crystal & space group & case & method & calculated VBM–CBM gap [eV] & experiment \\
\hline
Pd3In & Pm-3m & [110] axis strained by +1.6%, remaining dimensions unchanged & LDA & 0.0 & - \\
AgCuS & P63/mmc & in the NaCuS lattice & vdW-DF-cx & 0.0 & unstrained AgCuS (room-temperature orthorhombic (beta), Cmc21): band gap = 1.25 eV (powder, 300 K, diffuse reflectance) \\
Sn3Ge3N8 & R-3m & - & r2SCANh & 2.0 & - \\
Cs2RbKF4 & P2/m & - & r²SCAN & 6.3 & - \\
Si4GeC3 & P-43m & - & r2SCAN+D3(BJ) & 0.0 & - \\
RbPt2Se3 & R-3m & - & PBEsol & 1.0 & - \\
SrLu2S2H4 & I4/mmm & uniaxial strain ∥ [100]: +1% & LDA & 0.0 & - \\
IBr & P21/c & at 2 GPa & DD-r2SCANH & 1.8 & - \\
wolframite InTaO4 & - & [010] axis strained by +1%, remaining dimensions unchanged & HSE06 & 5.3 & - \\
Pb3SnS4 & C2/m & - & HSE06 & 0.6 & - \\
BaLaZn4 & P6/mmm & - & rev-vdW-DF2 & 0.0 & - \\
RbCl2F & P4/mmm & - & r²SCAN & 2.7 & - \\